Zn₃CaSeTe₃ (space group R3m, No. 160) was studied in PET-MAD-S 1.6+D3(BJ) (machine-learned potential) (remark: without LO-TO splitting), where its ω_max(Γ) equals 235 cm-1.
Within r2SCAN meta-GGA, magnesium vanadium oxide (MgV₂O₆) (space group C2/m, No. 12) (-2.4% equibiaxial strain in (010)) (remark: without LO-TO splitting) is found to have an ω_max(Γ) of 1020 cm-1. In experiments on unstrained MgV2O6 (C2/m), the highest zone-centre phonon is 925 cm⁻¹ (powder, Raman).
La3Cd2 (space group I4/mmm) was studied in r2SCAN meta-GGA (remark: without LO-TO splitting), where its ω_max(Γ) equals 100 cm-1.
Within HSE06+D3(BJ), hafnium selenide (Hf₃Se₂) (space group I4/mmm, No. 139) (remark: without LO-TO splitting) is found to have an ω_max(Γ) of 216 cm-1.
Within r2SCAN meta-GGA, Ag2SiTe3 (space group Cmc21) (remark: without LO-TO splitting) is found to have an ω_max(Γ) of 366 cm-1.
intermetallic Ni₂AgZn (space group P4/mmm, No. 123) was studied in HSE03 (remark: without LO-TO splitting), where its ω_max(Γ) equals 235 cm-1.
Al₄P₂AsSb (space group R3m, No. 160) was studied in r2SCAN meta-GGA (remark: without LO-TO splitting), where its ω_max(Γ) equals 439 cm-1.
Within r2SCAN meta-GGA, HfNa₂Cs₂Se₃S (space group P1, No. 1) (remark: without LO-TO splitting) is found to have an ω_max(Γ) of 367 cm-1.
SiSSe (space group Ima2, No. 46) (-1% equibiaxial strain in (010)) was studied in rVV10 (remark: doubtful: it relaxed to a cell whose proportions differ from the given one's by over 8%; without LO-TO splitting), where its ω_max(Γ) equals 555 cm-1.
Within HSE12, NaGaAs (space group C2/m) (at 6 GPa) (remark: without LO-TO splitting) is found to have an ω_max(Γ) of 296 cm-1.
Within r2SCAN meta-GGA, Hg₃Cd₂S₃Se₂ (space group Imm2, No. 44) (-2.4% equibiaxial strain in (001)) (remark: without LO-TO splitting) is found to have an ω_max(Γ) of 277 cm-1.
GeNb₃C₃Sn (space group Pmm2, No. 25) was studied in rVV10 (remark: without LO-TO splitting), where its ω_max(Γ) equals 628 cm-1.
Within r2SCAN meta-GGA, CaAl2S4 (space group I422) (remark: without LO-TO splitting) is found to have an ω_max(Γ) of 521 cm-1.
Within r2SCAN meta-GGA, BaCa2Br6 (space group P-31m) (remark: without LO-TO splitting) is found to have an ω_max(Γ) of 210 cm-1.
MnCaSi₂O₆ (space group R3̄, No. 148) (under uniaxial strain of -2% in the [112̄0] direction) was studied in r2SCAN meta-GGA (remark: without LO-TO splitting), where its ω_max(Γ) equals 1089 cm-1.
Li₂K₂SeTe (space group P4mm, No. 99) was studied in HSE06 hybrid DFT (remark: without LO-TO splitting), where its ω_max(Γ) equals 350 cm-1.